Calculated properties

[PET-OMat-S (machine-learned potential)] Ni₂MnCu (C2/c) (remark: not the ground state): K_0 = 143 GPa
[HISS] Sc₄Y₃N₇ (R3m): calculated lowest direct band-gap energy E_dir = 2.324 eV
[SevenNet-0 (machine-learned potential)] Y₂TiInN (P4/mmm): mean atomic volume = 20 Å^3/atom
[r2SCAN] Cu₂STe (P4̄m2): formation enthalpy = -0.2 eV per atom
[HISS] TiVN (P4/nmm): softest optical mode frequency at q = 0 (negative if unstable) = 205.8 cm-1
[r2SCAN] RhCu₂Ga (P4/mmm), +3% [110] uniaxial strain, lateral dimensions fixed: near-Fermi-level density of states (DOS, window half-width ≈ 0.2 eV) = 0.228 states/eV per atom, average electron speed at the Fermi level = 6.703 10⁵ m/s, strain energy E_s = 10.59 meV/atom, uniaxial stress σ (positive in tension) = 8.407 GPa
[SevenNet-0 (machine-learned potential)] YAu₅ (F4̄3m): mean atomic volume = 20 Å^3/atom
[HISS] La₆As₃P (Cm), +1.5% [100] uniaxial strain, lateral dimensions fixed: near-Fermi-level density of states (DOS, window half-width ≈ 0.2 eV) = 0.435 states/eV per atom, strain energy E_s = 1.677 meV/atom, uniaxial stress σ (positive in tension) = 1.034 GPa
[r2SCAN] SrCaAu2Ag2 (C2/m): lattice constant a = 8.192 Å, unit-cell edge length b = 4.738 Å, c-axis lattice parameter = 7.512 Å, mass density = 8.399 g cm⁻³, average nearest-neighbor distance ⟨d_NN⟩ = 2.924 Å, mean nearest-neighbour (NN) distance of strontium for a coordination number of 14 = 3.489 Å
[HSE06] HgZn₃Te₄ (P4̄3m): softest optical mode frequency at q = 0 (negative if unstable) = 36.71 cm-1
[r2SCAN+SOC] Ga2AlBSb4 (P3m1): formation enthalpy = 0.0 eV per atom
[PET-OMat-S (machine-learned potential)] BaMg₄La (F4̄3m) (remark: without LO-TO splitting): maximum zone-center phonon frequency (no LO-TO splitting) = 230 cm-1
[PBEsol] CaAgGe (P6₃/mmc): Voigt–Reuss–Hill shear modulus = 35.48 GPa, polycrystalline Young's modulus (Hill) = 88.12 GPa, elastic modulus C11 = 148.6 GPa, elastic modulus C12 = 46.79 GPa, elastic modulus C13 = 39.58 GPa, elastic modulus C33 = 48.62 GPa
[r2SCAN] HfS (I4₁md), (001)-plane biaxial strain: -1%: ε_⊥ (normal to the (001) plane) = 0.738 %
[r2SCAN] Ba2Zn4Al2SiGe (Amm2): near-Fermi-level density of states (DOS, window half-width ≈ 0.4 eV) = 0.316 states/eV per atom, highest phonon frequency at q = 0 for the cell used in the calculation = 320.9 cm-1, BaZn₂AlGe–BaZn₂AlSi mixing energy (I4mm endmembers as reference) = -1.271 meV/atom
[PBEsol] SnCd4Se2Te3 (R3m): mass density = 7.170 g cm⁻³, average nearest-neighbor distance ⟨d_NN⟩ = 2.915 Å, lattice constant a = 4.170 Å, c-axis lattice parameter = 51.17 Å, mean distance between the cadmium site and the 6 closest atoms = 2.926 Å
[PET-OMAD-S (machine-learned potential)] Sr₃AuN (Pm3̄m): K_0 = 43 GPa
[HISS] Hg₃SSe₂ (P3m1), under 8 GPa: calculated band gap = 0.5 eV
[TM] Sr₂Mg₂SiGe (P4mm), uniaxially strained by -1.5% along [110]: mean atomic volume = 25 Å^3/atom
[LDA] NiAs-type TiSe, (112̄0)-plane biaxial strain: -1%: mean atomic volume = 16 Å^3/atom; vs experiment: unstrained TiSe (P63/mmc): volume 17.06 Å³/atom (diffraction)
[r2SCAN] Sn₆STe₅ (P3̄m1) (remark: without LO-TO splitting): maximum zone-center phonon frequency (no LO-TO splitting) = 182 cm-1
[sX-LDA] B₂CS (I4̄2d): calculated band gap = 1.8 eV
[GW (G₀W₀@PBEsol)] MgY4Se7 (Cm): calculated band gap = 1.4 eV
[r2SCAN+D3(BJ)] Ba4AgAs (P2/m): near-Fermi-level density of states (DOS, window half-width ≈ 0.2 eV) = 0.865 states/eV per atom